Calculated properties

[G0W0 from HSE06 with spin-orbit coupling] spinel CdCr2S4 (Fd-3m, #227), on the r2SCAN structure: theoretical band gap E_g = 2.45 eV [experiment: optical gap 1.57 eV (spinel, optical measurements)]
[HSE06 with spin-orbit coupling] CsCuS6 (P-1, #2), on the r2SCAN+rVV10 structure: theoretical band gap E_g = 1.86 eV [experiment: band gap 2.2 eV]
[r²SCAN0] Cs2HgSe2 (Pbam, #55): theoretical band gap E_g = 3.72 eV [experiment: optical gap 3.0 eV (at an unstated temperature, by diffuse reflectance, on a powder)]
[HSEsol] Tl4Nb2S11 (P-1): theoretical band gap E_g = 1.86 eV
[an optimally tuned hybrid] Na3VB6O13 (P212121), on the r2SCAN structure: theoretical band gap E_g = 6.61 eV
[an optimally tuned hybrid with spin-orbit coupling] In4P6S18 (P21/c, #14), on the r2SCAN+rVV10 structure: theoretical band gap E_g = 3.03 eV
[PBE0] rock-salt OU: theoretical band gap E_g = 0.00 eV
[PBE0] Ga3Ge2O10Pr3S3 (P-62c, #190), on the r2SCAN structure (remark: 4f levels left out): theoretical band gap E_g = 5.27 eV
[PBE0] LiI (Fm-3m): theoretical band gap E_g = 5.98 eV [experiment: band gap 6.1 eV (rock salt, mostly low-temperature values)]
[HSE06+D3] CuHgO6Se2 (P21/c, #14): theoretical band gap E_g = 3.83 eV
[PBEsol-1/2] h-MnO3Y (P63cm, #185), on the r2SCAN+U structure: theoretical band gap E_g = 0.92 eV [experiment: optical gap 1.28 eV (hexagonal, single crystal, 298 K, absorption edge)]
[HSE] Nowotny–Juza LiPZn, on the r2SCAN structure: theoretical band gap E_g = 1.88 eV [experiment: band gap 2.04 eV (direct)]
[HSE] skutterudite As3Ir: theoretical band gap E_g = 0.76 eV
[HSE06+D3] CsTmZnTe3 (Cmcm) (remark: 4f levels left out): theoretical band gap E_g = 1.96 eV
[GGA-PBEsol] Ba5Nb4O15 (P-3m1, #164): theoretical band gap E_g = 2.74 eV [experiment: band gap 3.59 eV (powder, UV-vis diffuse reflectance)]
[PBE0] Cs2HgSn3Se8 (P212121): theoretical band gap E_g = 2.85 eV [experiment: band gap 1.96 eV (orthorhombic)]